First-principles data

Crystal  Symmetry  Theory  Result  experimental value
dipotassium telluride  Fm-3m, #225  rSCAN  volume 45.2 Å^3/atom  volume 46.50 Å³/atom (diffraction)
tetragonal GeS2  I-42d  DFT-LDA  mh* (harmonic average over directions) 0.488 m_0  -